Simulation summary

Within DFT (r2SCAN), ferroelectric LiO3Ta [R3c, #161] (+2.25% biaxial strain in the (0001) plane, other dimensions held) is found to have a computed bandgap energy of 4.10 eV. Experimentally, unstrained LiO3Ta (R3c) has a band gap of 4.71 eV (UV absorption edge).

Within DFT (PBEsol), AlAs3In2 [Cc, #9] (-1% biaxial strain in the (010) plane) is found to have a computed bandgap energy of 0.37 eV.

Within HSE06@PBE, InPO4 [P3121] (+1.5% shear strain between [1-100] and [11-20]) is found to have a computed bandgap energy of 5.00 eV. In the lab, unstrained InPO4 (orthorhombic, Cmcm) shows a band gap of 4.5 eV.

La2Ti2O7 [Cmc21] was studied in LAK, where its computed bandgap energy equals 3.51 eV. As measured, La2Ti2O7 (monoclinic perovskite, P21) has a band gap of 3.8 eV.

orthorhombic CaHfO3 [Pnma] was studied in PW91, where its computed bandgap energy equals 4.75 eV.

Within rVV10, PbSeO3 [P21/m] (+1.6% biaxial strain in the (001) plane, other dimensions held) is found to have a computed bandgap energy of 2.65 eV. As measured, unstrained PbSeO3 (P21/m) has a band gap of 3.17 eV.

MoO6Re [P21/m, #11] was studied in HSEsol, where its computed bandgap energy equals 0.00 eV.

Within RPBE, Ba2O6SnTi [P4/mmm, #123] (+1.5% uniaxial strain along [110]) is found to have a computed bandgap energy of 1.88 eV.

BaHf2O6Sr [Amm2, #38] was studied in HSEsol, where its computed bandgap energy equals 5.18 eV.

Within AM05, rhombohedral BiFeO3 [R3c] is found to have a computed bandgap energy of 1.08 eV.

Within DFT (PBE), a sheet of VAsBr (+3% biaxial strain in its plane) (remark: doubtful: the smearing may have much effect on the result) is found to have a computed bandgap energy of 0.00 eV.

A sheet of MoS2 (+3.6% biaxial strain in its plane) was studied in HSE06@PBE, where its computed bandgap energy equals 1.39 eV.